Calculated properties

r²SCAN+rVV10 run on AlO2Rb (Fd-3m) finished: average volume per atom = 16.0 Å³ per atom [experiment: volume 15.47 Å³/atom (diffraction)]
DFT-HSE06 run on Ca2O7Ta2 (Fd-3m) finished: average volume per atom = 12.9 Å³ per atom [experiment: volume 12.67 Å³/atom (diffraction)]
DFT-r2SCAN run on CO2Ti3 (Fddd) finished: average volume per atom = 9.9 Å³ per atom
DFT-r2SCAN run on GeScTa (P4/nmm) finished: average volume per atom = 18.9 Å³ per atom
DFT-r2SCAN run on AgGaMg2S4 (Pmn21) finished: average volume per atom = 22.1 Å³ per atom
DFT-r2SCAN run on SiW2 (I4/mcm) finished: average volume per atom = 14.4 Å³ per atom
r²SCAN+rVV10 run on chalcopyrite AgInSe2 (I-42d) finished: average volume per atom = 27.6 Å³ per atom [experiment: volume 27.00 Å³/atom (diffraction)]
DFT-HSE06 run on BaBiLuO6Sr (P21) finished: average volume per atom = 15.0 Å³ per atom
DFT-HSE06 run on AlGaN2 (Pmc21) finished: average volume per atom = 10.9 Å³ per atom
DFT-r2SCAN run on Sr3Pt4Cd7 (Immm) finished: average volume per atom = 23.4 Å³ per atom
r²SCAN+rVV10 run on GeMnSc (P-62m) finished: average volume per atom = 17.1 Å³ per atom
DFT-r2SCAN run on Sr2AlNbO6 (Fm-3m) finished: average volume per atom = 11.8 Å³ per atom